DFT results

formula; symmetry; system; method; result; observed
cesium bismuth vanadium oxide (Cs2BiVO6); P21/m, #11; -; DFT-HSE06; theoretical band gap 3.21 eV; -
MgIn2SnN4; Pmn21; -; r2SCAN+rVV10; formation energy -0.35 eV atom⁻¹; -
AgBiSe2 (silver bismuth diselenide); Fd-3m, #227; temperature: 600, bands: hse06, carriers: electrons, doping: 19; strained cells' stresses (r2SCAN+rVV10); longitudinal elastic constant supplied to AMSET 94 GPa; -
zirconium tungsten nitride (ZrW2N4); P-31m, #162; (10-11)-oriented surface; DFT-r2SCAN; work function 3.49 eV; -
Cs2AgNbTe4; Fddd; -; r2SCAN+rVV10; "modulus of rigidity (G) 5 GPa; Young modulus 14 GPa"; -
Mg2Zn3O8H8Br6; P-1; -; DFT-HSE06; theoretical band gap 2.33 eV; -
BiB2S4; P4/nnc, #126; -; DFT-r2SCAN; B0 40 GPa; -
ordered Sn0.4Ge0.6Te; R3m, #160; temperature: 600, bands: hse06, carriers: electrons, doping: 19; phonons at Γ and the response to a field (r2SCAN+rVV10); "total (electronic + ionic) dielectric constant passed to AMSET 167.2; effective polar optical phonon energy 17 meV"; -
antiperovskite Ca3SnO; Pm-3m; (110) surface; DFT-r2SCAN; valence band maximum below the vacuum level 1.87 eV; -
monoclinic diarsenic triselenide; P21/c, #14; -; r2SCAN+rVV10; theoretical minimum direct energy gap 1.75 eV; As2Se3 (phase not stated): smallest direct gap 2.0 eV (single crystal, 300 K, optical absorption)
bismuth vanadium oxide (BiV3O9); C2/c, #15; -; r2SCAN+rVV10; V/N 18.2 Å^3/atom; -
LiNbTeSe; P63mc, #186; -; DFT-r2SCAN; formation energy -0.99 eV atom⁻¹; -
YScSe2; R3m; -; DFT-r2SCAN; V/N 22.3 Å^3/atom; -
yttrium tungsten carbide (YW4C4); I4/m, #87; (121)-oriented surface; DFT-r2SCAN; surface energy per unit area 2.03 J/m2; -
Ga6W8Mo3Te5Se6S17; P3, #143; -; r2SCAN+rVV10; magnetization M 0.00 μ_B/atom; -
Cd2Ge2As3P; C2; -; DFT-HSE06; theoretical band gap 0.82 eV; -
GeAs2Te4; R-3m, #166; -; DFT-HSE06; theoretical minimum direct energy gap 0.67 eV; -
LiLa2VO6; C2; -; DFT-HSE06; theoretical minimum direct energy gap 4.89 eV; -
wurtzite BeTe; P63mc; -; DFT-r2SCAN; formation energy -0.46 eV atom⁻¹; -
cesium gallium sulfide (Cs3GaS3); C2/m, #12; -; DFT-r2SCAN; "modulus of rigidity (G) 6 GPa; Young modulus 17 GPa"; -
Ag2BeSiO4; I-4, #82; -; DFT-PBEsol; "modulus of rigidity (G) 39 GPa; Young modulus 108 GPa"; -
CdZnTeS; Pca21; -; DFT-HSE06; V/N 26.6 Å^3/atom; -
cadmium gallium tin phosphide (CdGa2SnP4); I-4, #82; temperature: 300; r2SCAN+rVV10; "largest eigenvalue of κ_lat (r2SCAN, phonon BTE, T = 300 K) 27.55 W/m-K; direction-averaged phonon thermal conductivity of the isotopically pure crystal at 300 K from the Boltzmann transport equation with r2SCAN 28.69 W/m-K; Γ_4ph/Γ_total of heat-carrying phonons at 300 K (r2SCAN, BTE) 13.9 %; Λ at κ_cum/κL = 0.5 (r2SCAN phonon BTE, 300 K) 396.8 nm; r2SCAN-BTE κl ∥ a at 300 K 27.55 W/m-K; κ_lat,b (300 K, BTE, r2SCAN) 27.55 W/m-K"; -
titanium oxide (Ti6O11); P1, #1; -; r2SCAN+U; "modulus of rigidity (G) 91 GPa; Young modulus 236 GPa"; -
copper mercury aluminum telluride (CuHg2AlTe4); Pmn21, #31; temperature: 300, bands: hse06, carriers: electrons, doping: 19; phonons at Γ and the response to a field (r2SCAN); "total (electronic + ionic) dielectric constant passed to AMSET 16.0; effective polar optical phonon energy 12 meV"; -
radium hafnium oxide (RaHfO3); Pm-3m, #221; -; PBE0; electronic band gap at the PBE0 level 5.97 eV; -
LiPdGa; P3m1; -; DFT-r2SCAN; theoretical band gap 0.00 eV; -
LiAg2SbSeS3; P1, #1; -; at 0 K, r2SCAN; "largest component of the clamped Pockels tensor 8.52 pm/V; best-direction ratio of clamped n³r to the dielectric constant along the field 16.57 pm/V; maximum clamped electro-optic figure of merit n³r 154.5 pm/V"; -
sillimanite (Al2SiO5); -; -; DFT-HSE06; theoretical band gap 7.07 eV; band gap 9.1 eV (single crystal, XPS valence edge plus core-level electron energy loss onset)
Tl6Ti2O6S; P21/m, #11; -; r2SCAN+rVV10; "modulus of rigidity (G) 10 GPa; Young modulus 26 GPa"; -
Li2BiSbSe4; P2/m, #10; -; DFT-HSE06; theoretical minimum direct energy gap 1.25 eV; -
Ir3Ge7; Im-3m; -; DFT-r2SCAN; "crystal density 10.93 g/cm3; energy relative to the most stable decomposition products 10 meV/atom; E_coh 5.08 eV atom⁻¹; density of states at the Fermi level 0.07 per eV per atom"; -